Within RPBE, Ba2EuSbO6 [Fm-3m] is found to have a magnetic moment of 0.60 μB per atom.

Within r²SCAN+rVV10, colquiriite-type lithium strontium hexafluoroaluminate is found to have a formation energy of -3.90 eV per atom.

In the lab, Re (P63/mmc) shows a volume of 14.71 Å³/atom (diffraction). Within B3LYP, hcp rhenium [P6_3/mmc] is found to have a volume of 15.1 Å³ per atom.

vacancy-ordered layered perovskite caesium bismuth bromide was studied in MS2, where its formation energy equals -1.31 eV per atom.

Within PBE, inverse Heusler CoFe2Ga is found to have a spin moment of Fe of 2.57 μB and a spin moment of Co of 1.16 μB.

Within revPBE+D3, Ba3Cs2O14P4 [P2_12_12_1] is found to have a calculated band gap of 5.08 eV.

Within PBE+D3, B6Ca10Ge16O51 [Pba2] is found to have a calculated least direct gap of 3.05 eV.

As measured, AgZr2 (I4/mmm) has a = 3.246, c = 12.004 Å (MoSi2 type). Within PBE, AgZr2 [I4/mmm] is found to have a lattice constant a of 3.260 Å and a lattice constant c of 12.135 Å.

Experiment gives Sb2O3 (Fd-3m) a = 11.16 Å (D6_1 (cubic), diffraction). Within HSEsol, Sb2O3 [Fd-3m] is found to have a lattice constant a of 11.101 Å.

When SmTe (Fm-3m) is measured, a = 6.594 Å (cubic). Within HSEsol, B1 samarium(II) telluride (4f electrons in the valence) is found to have a lattice constant a of 6.548 Å.

Measurements on FeBr2 (P-3m1) find a saturation moment per atom of 1.416 μB (in a saturating field, 4.2 K, magnetization above the metamagnetic transition at 3.15 T). Within optB86b-vdW, iron dibromide [P-3m1] (remark: in its own antiferromagnetic order) is found to have a magnetic moment of 0.00 μB per atom.

When HgCr2S4 (Fd-3m) is measured, a = 10.252 Å (normal cubic spinel, 300 K, powder XRD). Within PBE+D3, spinel mercury thiochromite (remark: D3 may have made this false) is found to have a lattice constant a of 10.208 Å.

Experimentally, LaOCl (P4/nmm) has a volume of 19.47 Å³/atom (293 K, diffraction). Within BEEF-vdW, tetragonal lanthanum oxide chloride is found to have a volume of 20.2 Å³ per atom.

Experimentally, Bi4Ge3O12 (I-43d) has a band gap of 4.1 eV (eulytite, 298 K, approximate). Within HSE06+D3, bismuth orthogermanate [I-43d] is found to have a calculated least direct gap of 5.06 eV.

AuCu3-type uranium trialuminide was studied in PBE+D3 (remark: in its own antiferromagnetic order), where its magnetic moment equals 0.00 μB per atom.

When Na2O (Fm-3m) is measured, a = 5.55 Å (295 K). Within vdW-DF-cx, sodium monoxide [Fm-3m] is found to have a lattice constant a of 5.577 Å.

AuBe5-type Ni5Zr was studied in r2SCAN, where its volume equals 12.2 Å³ per atom.

In experiments on Fe7C3 (Pnma), a = 4.537, b = 6.892, c = 11.913 Å (diffraction, on the paper's own axes). Fe7C3 [Pnma] was studied in vdW-DF-cx, where its lattice constant a equals 4.465 Å, its lattice constant b equals 6.783 Å and its lattice constant c equals 11.611 Å.

When SrH2 (Pnma) is measured, a = 6.382, b = 3.874, c = 7.322 Å (powder X-ray diffraction, on the paper's own axes). cotunnite-type strontium dihydride was studied in revPBE, where its lattice constant a equals 6.444 Å, its lattice constant b equals 3.902 Å and its lattice constant c equals 7.370 Å.

Within r²SCAN+D3, Gd4GaSbS9 [Aea2] is found to have a spin moment of Gd of 6.97 μB.

When GdAgGe (P-62m) is measured, the volume is 20.92 Å³/atom (diffraction). GdAgGe [P-62m] was studied in BEEF-vdW, where its volume equals 22.0 Å³ per atom.

In experiments on Na3AlF6 (P21/c), the formation enthalpy is -3297 kJ/mol (cryolite, monoclinic, 298 K). Within revPBE, sodium aluminum hexafluoride [P2_1/c] is found to have a formation energy of -3.02 eV per atom.

As measured, AgGaSe2 (I-42d) has a C11 of 80.1 GPa (inelastic neutron scattering), a C12 of 51.6 GPa (inelastic neutron scattering) and a C13 of 52.6 GPa (inelastic neutron scattering). chalcopyrite silver selenogallate was studied in RPBE, where its isotropic shear modulus equals 17.2 GPa, its isotropic Young's modulus equals 45.6 GPa, its isotropic Poisson's ratio equals 0.322, its elastic constant C11 equals 59.6 GPa, its elastic constant C12 equals 34.8 GPa and its elastic constant C13 equals 35.4 GPa.

Ta4AlC3 [P63/mmc] was studied in PBE, where its elastic constant C33 equals 372 GPa, its elastic constant C44 equals 172 GPa and its elastic constant C66 equals 144 GPa.

In experiments on HfZn2 (Fd-3m), the Debye temperature is 289 K (cubic Laves phase, MgCu2 type, polycrystal, calorimetric, at 0 K, zero field). Within B3LYP, C15 HfZn2 is found to have a Debye temperature of 319 K.

Sc5Si3 [P6_3/mcm] was studied in PET-OMat (a learned potential that was trained on PBE), at its own relaxed structure and not DFT's, where its volume equals 19.6 Å³ per atom.

Experiment gives ZnIn2Te4 (I-4) a band gap of 1.4 eV (roughly, a direct gap, at an unstated temperature, by optical absorption). Within PBEsol, zinc indium telluride [I-4] is found to have a calculated band gap of 0.85 eV.

Experiment gives GaP (F-43m) a longitudinal speed of sound of 6.33 km/s, a transverse speed of sound of 3.75 km/s and a Debye temperature of 445 K (zincblende). gallium monophosphide was studied in optB86b-vdW, where its longitudinal speed of sound equals 6.03 km/s, its transverse speed of sound equals 3.55 km/s and its Debye temperature equals 425 K.

filled skutterudite CeRu4Sb12 was studied in BLYP, where its elastic constant C33 equals 161 GPa, its elastic constant C44 equals 40.7 GPa and its elastic constant C66 equals 40.7 GPa.

In experiments on MnB (Pnma), the saturation moment per atom is 0.915 μB (orthorhombic FeB-type, ceramic, 5 K, SQUID magnetic hysteresis). FeB-type manganese monoboride was studied in PBEsol, where its magnetic moment equals 0.87 μB per atom.

In experiments on CsLiSO4 (Pnma), a = 8.809, b = 5.449, c = 9.444 Å (diffraction, on the paper's own axes). Within PBE+D3, lithium caesium sulphate [Pnma] is found to have a lattice constant a of 8.691 Å, a lattice constant b of 5.466 Å and a lattice constant c of 9.608 Å.

As measured, PbSe (Fm-3m) has a = 6.124 Å (halite, 298 K). Within RPBE, rock-salt lead monoselenide is found to have a lattice constant a of 6.296 Å.